ZnLu2La (P4mm) was studied in AM05, where its volume equals 26.3 Å³/atom. Within PBEsol, LiRbBr2 (Immm) (pressure: 3 GPa) is found to have a volume of 26.8 Å³/atom. In the lab, LiRbBr2 (Cmcm) at ambient pressure shows a volume of 31.56 Å³/atom (diffraction).